Computed values

| Crystal | Space group | Theory | Remark | Atomic volume [Å^3/atom] | lab value |
|---|---|---|---|---|---|
| monoclinic Y<sub>5</sub>HfN<sub>6</sub> | C2/m | r2SCAN+D3(BJ)-ATM | - | 14 | - |
| rhombohedral UNi<sub>4</sub>Pt | R3m | r2SCAN | - | 14 | - |
| monoclinic BaSrRhO<sub>3</sub> | C2/m | PBEsol | - | 16 | - |
| arsenopyrite-type RhP2 | P21/c | r2SCAN | - | 15 | - |
| monoclinic Sc<sub>8</sub>Au<sub>6</sub>InSn | C2/m | r2SCAN | - | 20 | - |
| MgRh2In | Fm-3m | PET-OMAD-S (machine-learned potential) | - | 15 | - |
| tetragonal V<sub>2</sub>Pd<sub>5</sub>Au | I4/mmm | SevenNet-0 (machine-learned potential) | not the ground state | 15 | - |
| orthorhombic BiAuF<sub>6</sub> | Immm | PET-MAD-S 1.6 (machine-learned potential) | doubtful: it relaxed to a cell whose proportions differ from the given one's by over 8% | 21 | - |
| Ba2AuAs | Immm | PET-OMat-S+D3(BJ) (machine-learned potential) | - | 31 | - |
| Mn5CuGe2 | Amm2 | SevenNet-0 (machine-learned potential) | doubtful: it relaxed to a cell whose proportions differ from the given one's by over 8% | 12 | - |
| hexagonal InGaO<sub>3</sub> | - | r2SCAN | - | 12 | volume = 11.42 Å³/atom (diffraction) |
| tetragonal ordered CdSe<sub>0.5</sub>Te<sub>0.5</sub> | I-42d | Stillinger-Weber (force field) | - | 31 | - |
| cubic ordered Ba<sub>0.75</sub>Ca<sub>0.25</sub>O | Pm-3m | HSE06 | - | 20 | - |
| Sr₂Sc₂CuAgTe₆ | Amm2 | HSE06 | - | 29 | - |
| tetragonal Na<sub>5</sub>AsO<sub>4</sub>Te | P4/nmm | r2SCAN | - | 20 | - |
| tetragonal AgCu<sub>4</sub>Al<sub>2</sub> | I4/mmm | PET-OMat-S (machine-learned potential) | - | 13 | - |